Calculated properties

crystal, symmetry, system, method, remark, result, measured
Ta₄CoAl₃, "Cm, no. 8", -, HSE, -, net magnetization 0.32 μB per atom, -
LuPd5Al2, I4/mmm, -, GGA-PBEsol, -, calculated density 10.43 g cm⁻³; average nearest-neighbour interatomic distance 2.629 angstrom; a 4.060 angstrom; length of lattice vector c 14.70 angstrom; Lu-site bond length averaged over the 12 nearest neighbours 2.899 angstrom, a = 4.089 Å
GaAl₇P₂As₆, "Pm, no. 6", -, HSE, -, computed bandgap energy 2.09 eV, -
PuAl₃, "R3̄m, no. 166", -, HSE, not the ground state, mean density of states in a window of roughly ±0.4 eV centred on EF 0.309 states/eV per atom; DOS spin polarization near EF -3.98 %; largest local magnetic moment (spin contribution) 4.760 μ_B, -
84R-SiC, R3m, -, GAM, -, volume 10.2 A^3/atom, volume 10.36 Å³/atom (diffraction)
Y2Zr2S7, Fd-3m, -, r²SCAN, doubtful, hole effective mass (harmonic mean over directions) 0.525 m₀, -
KTlBa₂Br₆, "R3, no. 146", -, SCAN0, -, computed Eg (direct) 6.147 eV, -
Sc₅RhCu₄, "P4/mmm, no. 123", -, GGA-PBEsol, -, computed bandgap energy 0.00 eV, -
C₂₈H₂₄N₂O₄S₄, "P1̄, no. 2", external pressure of 1 GPa, HSE06+D3(BJ), doubtful: the cell isn't fully relaxed, computed Eg (direct) 1.936 eV, -
Sc₄BiSe₃, "I4/mmm, no. 139", -, HSE12s+SOC, -, volume 21.9 A^3/atom, -
BaSr₂Lu₂O₆, "I4/mmm, no. 139", -, GGA-PBEsol, -, hole effective mass (harmonic mean over directions) 1.617 m₀, -
MnFePtNi₉, "P4mm, no. 99", ε_biax = -2.4% in the (001) plane, GGA-PBEsol, -, net magnetization 0.94 μB per atom, -
KRb₅Cu₂Br₄, "C2/m, no. 12", -, GGA-PBEsol, -, wavenumber of the lowest-lying optical phonon at the Brillouin zone centre (negative if imaginary) 39.92 cm⁻¹; ⟨ε∞⟩ 3.234; mean long-wavelength refractive index 1.798, -
Ti₄NbCo₅, "P4/mmm, no. 123", ε_biax = -2.4% in the (100) plane, SevenNet-0 (machine-learned potential), -, "strain energy 2.175 meV/atom; average in-plane normal stress (+ tensile, − compressive) -1.209 GPa", -
Ca₂FeMoO₆, "P4/mmm, no. 123", -, r²SCAN, doubtful, computed bandgap energy 0.00 eV, -
Pt₄Ni₂Pd₃, "Immm, no. 71", -, DFT-LDA, -, mean density of states in a window of roughly ±0.2 eV centred on EF 1.772 states/eV per atom; DOS spin polarization near EF -41.62 %; largest local magnetic moment (spin contribution) 0.760 μ_B, -
MgSn5O6, P4mm, at 3 GPa, rev-vdW-DF2, -, volume 16.3 A^3/atom, -
Hf2TaWCr8, P-4m2, -, MACE-MPA-0 (machine-learned potential), -, enthalpy of formation -0.08 eV atom⁻¹, -
PbAg2GeO4, I222, -, MACE-MPA-0 (machine-learned potential), -, volume 15.4 A^3/atom, -
BaWAs₃, "C2/m, no. 12", -, PET-OMat-S (machine-learned potential), -, bulk elastic modulus 35 GPa, -
RuNi₄Al₅, "P3m1, no. 156", external pressure of 2 GPa, SOGGA, -, mean density of states in a window of roughly ±0.2 eV centred on EF 0.666 states/eV per atom, -
Mg₂La₂Sb₂N, "I4/mmm, no. 139", -, MACE-MPA-0 (machine-learned potential), -, enthalpy of formation -1.05 eV atom⁻¹, -
Ti₃Pt₄Bi₄, "I4̄2m, no. 121", "+2% biaxial strain parallel to (100), zero out-of-plane strain", GW (G0W0@HSE06), -, computed Eg (direct) 1.208 eV, -
C4H12Pb, Pnma, -, HISS, -, computed bandgap energy 5.88 eV, -
BaCe₂O₄, "Cmcm, no. 63", -, GGA-PBEsol, -, net magnetization 0.24 μB per atom, -
CrSi, P21/c, -, M06-SX, -, computed bandgap energy 0.00 eV, "CrSi (P213): band gap 0 eV (metallic, no gap)"
Ti₄SeS₃Te₄, "Cm, no. 8", -, r2SCAN+D3(BJ), -, Ti-site bond length averaged over the 6 nearest neighbours 2.609 angstrom, -
Ba₂NiAg₃Si₂, "P3m1, no. 156", external pressure of 6 GPa, r2SCAN+SOC, -, computed bandgap energy 0.00 eV, -
CrSn₂TaO₈, "Immm, no. 71", -, PBEsol+DMFT, -, computed bandgap energy 2.08 eV, -
LaCr₂Si₂, "I4/mmm, no. 139", under uniaxial strain of +0.8% in the [110] direction, GGA-PBEsol, -, mean density of states in a window of roughly ±0.2 eV centred on EF 0.520 states/eV per atom; largest local magnetic moment (spin contribution) 2.247 μ_B; strain energy 0.561 meV/atom; σ_uniaxial (tensile > 0) 1.290 GPa, -
Nb₂Co₂SiGe, "P4̄m2, no. 115", under uniaxial strain of -2.4% in the [001] direction, HSE, -, a 3.985 angstrom; length of lattice vector c 5.466 angstrom; calculated density 7.736 g cm⁻³; average nearest-neighbour interatomic distance 2.411 angstrom; smallest first-neighbour distance of cobalt 2.402 angstrom; maximum first-shell bond length around cobalt 2.431 angstrom, -
tetragonal CHN, I4mm, at 4 GPa, HSE06+D3, -, computed bandgap energy 7.67 eV, -